Simulation summary

DFT-PBE run on BaPb in Cmcm, (100) surface, 5.3 Å film finished: electron work function = 2.14 eV
optB86b-vdW run on alpha-GaN(101̄0) slab, 5.5 Å thick film finished: theoretical band gap E_g = 1.85 eV [expt.: bulk GaN (wurtzite, P63mc): band gap 3.4 eV (optical)]
DFT-PBEsol run on trigonal HgSnNP(112̄0) slab in P3m1, 3.9 Å thick film finished: valence band maximum below the vacuum level = 4.97 eV
DFT-PBE run on orthorhombic tridymite (SiO2) in C2221, (110) surface, 13.2 Å film finished: surface energy per unit area = 1.72 J/m² [expt.: SiO2 (phase not stated): mean surface energy 0.287 J/m²]
SevenNet-l3i5 (machine-learned potential) run on monoclinic HfSnS₃O in Cm finished: volume per atom = 21.4 Å³/atom
HSE06@PBE run on trigonal InAl₂Sb₃(112̄0) slab in P3m1, 4.5 Å thick film finished: valence band maximum below the vacuum level = 5.35 eV
r2SCAN+D3(BJ) run on TaMoS3Se in P3m1, neutral Ta vacancy, 24-atom cell finished: density of states within about 0.4 eV of the Fermi energy = 0.191 states/eV per atom
MACE-MPA-0 (machine-learned potential) run on BaSnF₄, neutral Sn vacancy (V_{Sn}) in a sheet, 24-atom supercell, referenced to the pure elements finished: defect formation energy = 3.52 eV